Computed values

According to PET-OMAD-S (machine-learned potential), Al3As2N (No. 36) has a volume of 17.6 Å³/atom.
According to rVV10, InB2N2P (No. 156) has a volume of 12.8 Å³/atom.
At the PET-OMAD-S (machine-learned potential) level, orthorhombic MgSiN2 (Pna21) (+0.75% biaxial strain in the (100) plane) shows a volume of 10.8 Å³/atom.
According to DFT-PBEsol, La2OSeF2 (No. 166) has a volume of 18.0 Å³/atom.
According to SevenNet-l3i5 (machine-learned potential), TiSi3C4 (Pmm2) (-0.5% biaxial strain in the (001) plane) has a volume of 10.9 Å³/atom.
Measurements on Ag (P63/mmc) find a volume of 17.81 Å³/atom (diffraction). According to optB88-vdW, hcp Ag (P63/mmc) has a volume of 17.7 Å³/atom.
At the DFT (r2SCAN) level, CdZnSe2 (Pmc21) shows a volume of 25.6 Å³/atom.
At the WC level, AgAu3 (No. 187) shows a volume of 17.0 Å³/atom.
At the BEEF-vdW level, Ta2NbC3 (P4/nmm) shows a volume of 11.3 Å³/atom.
According to DFT-PBEsol, ordered In0.5Al0.5Sb (No. 156) (+4.5% biaxial strain in the (11-20) plane) has a volume of 33.8 Å³/atom.
At the mBEEF level, Cu2AlBSe4 (I-4) shows a volume of 19.2 Å³/atom.
At the WC level, AlIr2HfCa (No. 119) shows a volume of 19.7 Å³/atom.
At the r²SCAN-L level, ZnCdMgO3 (No. 164) (-3% uniaxial strain along [0001]) shows a volume of 10.6 Å³/atom.
At the DFT-PBEsol level, inverse perovskite SnSr3O shows a volume of 26.4 Å³/atom.
According to PET-OMat-S (machine-learned potential), Na2ClI (I-42d) has a volume of 37.4 Å³/atom.
In the lab, unstrained MgWO4 (P2/c) shows a volume of 11.00 Å³/atom (diffraction). At the DFT (r2SCAN) level, monoclinic magnesium tungsten oxide (+0.8% biaxial strain in the (001) plane) shows a volume of 11.0 Å³/atom.
At the hybrid DFT (HSE06) level, InLa2MgN (No. 123) shows a volume of 23.9 Å³/atom.
According to r²SCAN+rVV10, Ag2MgSiS4 (No. 82) has a volume of 21.3 Å³/atom.
At the MACE-MPA-0 (machine-learned potential) level, MoHf (No. 67) shows a volume of 18.8 Å³/atom.
At the PET-OMat-S (machine-learned potential) level, In2Al2N3As (Cmm2) shows a volume of 15.9 Å³/atom.
At the HSE03 level, AlTa2C (No. 8) shows a volume of 14.3 Å³/atom.
According to DFT (r2SCAN), MnGe4S2Se3 (No. 160) (remark: not the ground state) has a volume of 21.7 Å³/atom.
According to r²SCAN-L, Mo2BaK2O8 (No. 166) has a volume of 17.0 Å³/atom.
At the hybrid DFT (HSE06) level, ordered In0.6Al0.4P0.6Sb0.4 (No. 160) shows a volume of 27.0 Å³/atom.
At the SevenNet-0 (machine-learned potential) level, Ba2SH2 (No. 164) (at 3 GPa) shows a volume of 24.2 Å³/atom.
At the DFT-PBEsol level, LaLiSe2 (No. 166) shows a volume of 24.9 Å³/atom.
According to OFR2, Pb2Ru (No. 140) (at 4.5 GPa) has a volume of 20.6 Å³/atom.
At the DFT (r2SCAN) level, AlPbCsCl6 (No. 149) shows a volume of 34.8 Å³/atom.
According to DFT (r2SCAN), NiPtRu2 (No. 65) (+1.6% biaxial strain in the (100) plane) has a volume of 13.6 Å³/atom.
At the r²SCAN+rVV10 level, ordered Mg0.5Hg0.5Se0.25Te0.75 (No. 115) shows a volume of 32.6 Å³/atom.
Experimentally, Zn2SiO4 (R-3) has a volume of 12.46 Å³/atom (diffraction). At the hybrid DFT (HSE06) level, cubic spinel zinc silicate shows a volume of 9.7 Å³/atom.
According to DFT (r2SCAN), PbSnAu2Ag2O4 (No. 5) (-0.5% biaxial strain in the (001) plane) has a volume of 17.3 Å³/atom.